formula; symmetry; system; expt.; functional; cell volume per atom [Å³ per atom]
zinc-blende boron phosphide; F4̄3m; -; volume = 11.77 Å³/atom (diffraction); PBEsol; 12
rutile germanium oxide; -; under biaxial strain of +0.5% in the (001) plane; unstrained GeO2 (P42/mnm): volume = 9.26 Å³/atom (diffraction); PBE+D3(BJ); 10